Calculated properties

Crystal; Space group; Case; Functional; E_vac − E_CBM [eV]; measured
anti-PbCl2-type Rb2Te; -; (001) surface, 10.9 Å film; GGA-PBEsol; 1.5; Rb2Te (phase not stated): electron affinity 0.5 eV
BaCuSbSe3; P21/m; (010) surface, 4.1 Å film; HSE; 2.5; -
InGa3Al2P6; C2; (100) surface, 17.6 Å film; GGA-PBEsol; 4.4; -
CdTe; Pbca; (110) surface, 9.0 Å film; r2SCAN+rVV10; 4.0; CdTe (F-43m): electron affinity 4.28 eV
Cu2GeSSe2; Cmc21; (100) surface, 11.5 Å film; BLYP; 3.9; -
Mg2CdZn2S5; I-4m2; (100) surface, 7.8 Å film; HSE; 3.3; -
MnPt2Se6; C2/m; sheet, 2 layers; r2SCAN+rVV10; 5.1; -
Cd2Zn3STe4; R3m; (11-20) surface, 6.5 Å film; r2SCAN+rVV10; 3.5; -